We ran r²SCAN0 on rock-salt uranium monoxide and found that its theoretical VBM–CBM gap is 0.00 eV.
When α-silver orthovanadate is calculated with r²SCAN, the unit cell dimension a is 10.089 Å, the lattice parameter b is 4.990 Å, the cell length c is 10.203 Å and the β is 115.63 degrees. In experiments on it, a = 10.176, b = 4.978, c = 10.214 Å (single crystal, 100 K, single-crystal X-ray diffraction, on the paper's own axes).
When C15 YRh₂ is calculated with MS2, the formation enthalpy is -0.69 eV per atom. In the lab, it shows a formation enthalpy of -196 kJ/mol, or -0.678 eV per atom (by direct-synthesis calorimetry).
We ran PBEsol on celestite (strontium sulfate) (with r2SCAN cell and atomic positions) (remark: on the structure from r²SCAN) and found that its electronic contribution to the dielectric constant is 2.83.
We ran revTPSS on perovskite potassium magnesium trifluoride in Pm3̄m, cubic and found that its unit cell dimension a is 4.011 Å. In experiments on it, a = 4 Å (perovskite).
When elpasolite cesium silver antimony chloride is calculated with r²SCAN0, the cell volume per atom is 30.6 Å³/atom. As measured, it has a volume of 30.32 Å³/atom (213 K, diffraction).
We ran PBEsol on europium iron garnet in Ia3̄d, cubic and found that its net spin moment is 0.65 Bohr magnetons per atom. Experimentally, it has a saturation moment per atom of 0.139 μB (garnet).
When α-magnesium orthosilicate is calculated with PBE0, the theoretical Eg (direct) is 7.44 eV. In experiments on it, the band gap is 8.7 eV (forsterite, 300 K, normal-incidence specular reflectance).
When alpha-zirconium in P6₃/mmc, hexagonal is calculated with rVV10, the elastic tensor component C33 is 168 GPa, the elastic tensor component C44 is 26.9 GPa and the elastic tensor component C66 is 40.7 GPa. Experimentally, it has a C33 of 166 GPa (hexagonal, single crystal, 298 K), a C44 of 32.14 GPa (α (hcp), single crystal, 298 K, adiabatic) and a C66 of 43.2 GPa (α, single crystal, 73 K).
When tetragonal magnesium fluoride is calculated with PBE0, the theoretical VBM–CBM gap is 10.16 eV. In experiments on MgF2 (P42/mnm), the band gap is 12.4 eV (reflectance).
When cubic strontium fluoride is calculated with PBE+D3, the unit cell dimension a is 5.817 Å. In the lab, it shows a = 5.784 Å (fluorite type).
We ran PBE+U on magnetoplumbite (lead hexaferrite) and found that its spin moment at the Fe site is 3.87 μ_B and its spin moment at the O site is 0.38 μ_B.
When ZrCl3 in P63/mcm is calculated with HSEsol, the unit cell dimension a is 6.730 Å and the cell length c is 6.037 Å. Experimentally, it has a = 6.36 Å (β-TiCl3 type, X-ray diffraction).
When pyrite-type MnSe2 in Pa-3 is calculated with vdW-DF2, the formation enthalpy is -0.33 eV per atom. Experiment gives it a formation enthalpy of -180.5 kJ/mol (298 K).
We ran revPBE on A15 V3Ge in Pm-3n and found that its B0 is 177 GPa. When it is measured, the bulk modulus is 176.7 GPa (A15, 4 K, adiabatic).
When Li₂Mo₂O₅(SeO₃)₂ in Pmn2₁, orthorhombic is calculated with LDA, the formation enthalpy is -1.88 eV per atom.
We ran BEEF-vdW on tetragonal γ-lithium metaaluminate and found that its cell volume per atom is 10.8 Å³/atom. In the lab, it shows a volume of 10.52 Å³/atom (diffraction).
When 2H-tungsten diselenide in P6₃/mmc, hexagonal (using the r2SCAN-rVV10 relaxed structure) is calculated with HLE17, the theoretical VBM–CBM gap is 1.25 eV. When it is measured, the band gap is 1.2 eV (2H).
When tungsten(VI) oxytetrachloride in I4, tetragonal is calculated with HSE06+D3 (remark: D3 may have made this false), the theoretical VBM–CBM gap is 2.97 eV.
When the zinc indium sulfide Zn₃In₂S₆ in P3m1, trigonal (using the r2SCAN-rVV10 relaxed structure) is calculated with DD-r²SCANH with spin-orbit coupling, the theoretical VBM–CBM gap is 0.97 eV. Measurements on it find a band gap of 2.74 eV (powder, diffuse reflectance).
We ran revPBE+D3 on palmierite-type strontium orthophosphate and found that its theoretical Eg (direct) is 5.92 eV.
When 1T-TiSe2 in P-3m1 is calculated with BEEF-vdW, the cell volume per atom is 24.1 Å³/atom. When it is measured, the volume is 21.80 Å³/atom (diffraction).
We ran HSE06 on Gd3Ga5O12 in Ia-3d and found that its isotropic shear modulus is 87.8 GPa, its E_iso is 225 GPa, its Poisson coefficient ν in the isotropic approximation is 0.281, its elastic tensor component C11 is 282 GPa, its elastic tensor component C12 is 115 GPa and its elastic tensor component C13 is 115 GPa. As measured, it has a shear modulus of 88 GPa (garnet, single crystal, average from measured elastic constants, Brillouin scattering), a Young's modulus of 225 GPa (single crystal, undoped), a Poisson's ratio of 0.282 (garnet, single crystal, 293 K, Hill average of single-crystal constants, adiabatic, ultrasonic pulse), a C11 of 287 GPa (garnet) and a C12 of 116 GPa (garnet).
We ran LDA on the barium lanthanum zinc oxide BaLa₂ZnO₅ in I4/mcm, tetragonal and found that its theoretical VBM–CBM gap is 3.02 eV. As measured, it has an optical gap of 4.7 eV (roughly, from a Tauc plot for an indirect gap, at an unstated temperature, by diffuse reflectance, on a powder).
When Ba5In4Te4S7 in Imm2 (on the r2SCAN+rVV10 structure) is calculated with G0W0 and the Wannier-Mott model, for the lowest exciton, which may be dark or indirect (remark: with the binding by the Wannier–Mott model), the theoretical Eg^opt is 2.50 eV. In experiments on it, the band gap is 2.13 eV (optical absorption edge).
We ran vdW-DF3-opt2 on mullite-type BiMn₂O₅ (remark: in its own antiferromagnetic order) and found that its net spin moment is 0.00 Bohr magnetons per atom.
We ran vdW-DF2 on the yttrium cobalt boride YCo₃B₂ in P6/mmm, hexagonal and found that its cell volume per atom is 11.5 Å³/atom. Experiment gives YCo3B2 (P6/mmm) a volume of 11.11 Å³/atom (diffraction).
We ran HSE06+D3 on AlB2-type zirconium diboride in P6/mmm, hexagonal and found that its elastic tensor component C33 is 501 GPa, its elastic tensor component C44 is 300 GPa and its elastic tensor component C66 is 298 GPa. Experiment gives it a C33 of 436.1 GPa (single crystal, 300 K), a C44 of 247.5 GPa (single crystal, 300 K) and a C66 of 255.4 GPa (single crystal, 300 K, rectangular parallelepiped resonance).
We ran r²SCAN-L on CsCuZrS3 in Cmcm and found that its unit cell dimension a is 3.787 Å, its lattice parameter b is 15.449 Å and its cell length c is 9.849 Å. As measured, CsCuZrS3 (Cmcm) has a = 3.781 Å (single crystal, 293 K, single-crystal X-ray diffraction, on the paper's own axes).
We ran LAK on gamma-titanium aluminide in P4/mmm, tetragonal and found that its elastic tensor component C33 is 196 GPa, its elastic tensor component C44 is 120 GPa and its elastic tensor component C66 is 43.2 GPa.
When pyrite iron disulphide in Pa3̄, cubic is calculated with PET-OMat (a learned potential that was trained on PBE), at its own relaxed structure and not DFT's, the formation enthalpy is -0.51 eV per atom. As measured, it has a formation enthalpy of -178.2 kJ/mol (pyrite, 298 K).
We ran PBEsol on the Y-Ga compound YGa₂ in P6/mmm, hexagonal and found that its formation enthalpy is -0.72 eV per atom. Experimentally, it has a formation enthalpy of -204 kJ/mol (give or take 0.024, by direct synthesis calorimetry).